Computed values

SevenNet-0 (machine-learned potential) gives orthorhombic ordered In₀.₅Ga₀.₅As₀.₅Sb₀.₅ (space group No. 25) (remark: without LO-TO splitting) a top zone-centre optical mode of 197 1/cm. SevenNet-0 (machine-learned potential) gives In6P5As (space group R3) (remark: without LO-TO splitting) a top zone-centre optical mode of 318 1/cm. MACE-MPA-0 (machine-learned potential) predicts that tetragonal Ba₂ZrSnO₆ (space group No. 123) (remark: without LO-TO splitting) has a top zone-centre optical mode of 662 1/cm. GGA-PBE gives trigonal ordered CdS₀.₅Se₀.₅ (space group No. 156) ((0001)-plane biaxial strain: -1.2%) (remark: without LO-TO splitting) a top zone-centre optical mode of 252 1/cm. GFN1-xTB (tight binding) predicts that trigonal ZrSi₇C₈ (space group No. 156) (remark: without LO-TO splitting) has a top zone-centre optical mode of 837 1/cm. GGA-PBEsol gives an isolated sheet of WS₂ (remark: without LO-TO splitting) a top zone-centre optical mode of 438 1/cm. GGA-PBE gives cubic BAs (space group No. 216) ([001]–[110] shear strain: +3.38%) (remark: without LO-TO splitting) a top zone-centre optical mode of 696 1/cm. Experiment gives unstrained BAs (zinc blende, F-43m) a highest zone-centre phonon of 698 cm⁻¹ (single crystal, 294 K, Raman spectroscopy). PET-OMat-S (machine-learned potential) predicts that α-quartz GeO₂ (space group No. 154) (at 4.5 GPa) (remark: without LO-TO splitting) has a top zone-centre optical mode of 878 1/cm. When GeO2 (P3121) at ambient pressure is measured, the highest zone-centre phonon is 960 cm⁻¹ (Raman). r²SCAN gives cubic Cs₂GeF₆ (space group No. 225) (in the unit cell of Cs₂SiF₆) (remark: without LO-TO splitting) a top zone-centre optical mode of 600 1/cm. Measurements on unstrained Cs2GeF6 (Fm-3m) find a highest zone-centre phonon of 614 cm⁻¹ (powder, Raman). GFN1-xTB (tight binding) gives trigonal ordered Ge₀.₂₅Si₀.₇₅ (space group No. 156) (remark: without LO-TO splitting) a top zone-centre optical mode of 444 1/cm. In the lab, Ge0.25Si0.75 (diamond-type random alloy, Fd-3m) shows a highest zone-centre phonon of 502 cm⁻¹ (film, 300 K, Raman scattering). GGA-PBE predicts that orthorhombic HfWSiPd (space group No. 47) (remark: without LO-TO splitting) has a top zone-centre optical mode of 266 1/cm. GGA-PBEsol gives rock-salt CsCl (space group Fm-3m) (-0.5% uniaxial strain along [111]) (remark: without LO-TO splitting) a top zone-centre optical mode of 99 1/cm. Measurements on CsCl (Pm-3m) find a highest zone-centre phonon of 101 cm⁻¹ (film, far-infrared transmission). GGA-PBEsol gives PbGe7 (space group Pmm2) (remark: without LO-TO splitting) a top zone-centre optical mode of 274 1/cm. PET-OMat-S (machine-learned potential) gives cubic CaMoO₃ (remark: without LO-TO splitting) a top zone-centre optical mode of 623 1/cm. SevenNet-l3i5 (machine-learned potential) gives rhombohedral TiRuO₃ (space group No. 148) (remark: doubtful: it relaxed to a cell whose proportions differ from the given one's by over 8%; without LO-TO splitting) a top zone-centre optical mode of 592 1/cm. optB88-vdW predicts that Pb2CGe (space group P-4m2) (remark: without LO-TO splitting) has a top zone-centre optical mode of 417 1/cm.